DFT results

Co$_{5}$Ni$_{2}$Ge$_{4}$ [P3m1, No. 156] was studied in MACE-MPA-0 (machine-learned potential), where its V/N equals 12.4 Å3/atom.
YCuPb [P63/mmc] was studied in DFT-PBEsol, where its V/N equals 21.8 Å3/atom.
Within DFT-PBEsol, Nb$_{8}$AlCr$_{3}$Mo$_{4}$ [Pm$\bar{3}$m, No. 221] is found to have a V/N of 15.7 Å3/atom.
Zr4GaSi [I422] (at 3 GPa) was studied in optPBE-vdW, where its V/N equals 19.6 Å3/atom.
SrAg$_{2}$SnS$_{4}$ [I222, No. 23] (uniaxial strain ε = -0.8% along [010]) was studied in BLYP, where its V/N equals 27.6 Å3/atom.
Within DFT-PBEsol, CoPtPdSi$_{3}$ [P4mm, No. 99] (pressure: 20 GPa) is found to have a V/N of 11.8 Å3/atom.
Mo (molybdenum) [I4/mmm, No. 139] was studied in DFT (LDA), where its V/N equals 15.4 Å3/atom. When Mo (Im-3m) is measured, the volume is 15.57 Å³/atom (diffraction).
K$_{4}$OBr$_{2}$ [I4/mmm, No. 139] (uniaxial strain ε = +3% along [110]) was studied in DFT-r2SCAN, where its V/N equals 31.7 Å3/atom. As measured, unstrained K4OBr2 (I4/mmm) has a volume of 31.25 Å³/atom (diffraction).
Within WC, HfRu$_{3}$C [Pm$\bar{3}$m, No. 221] is found to have a V/N of 13.3 Å3/atom.
TiMoCo3Ga3 [P-4m2] was studied in DFT-r2SCAN, where its V/N equals 12.9 Å3/atom.
CuPtNi$_{2}$Al$_{2}$ [Amm2, No. 38] (uniaxial strain ε = +0.8% along [001]) was studied in PET-OMat-S (machine-learned potential), where its V/N equals 12.8 Å3/atom.
Pt$_{2}$Se$_{3}$ [R$\bar{3}$m, No. 166] (-1% (0001) biaxial strain) was studied in r2SCAN+D3(BJ), where its V/N equals 20.0 Å3/atom.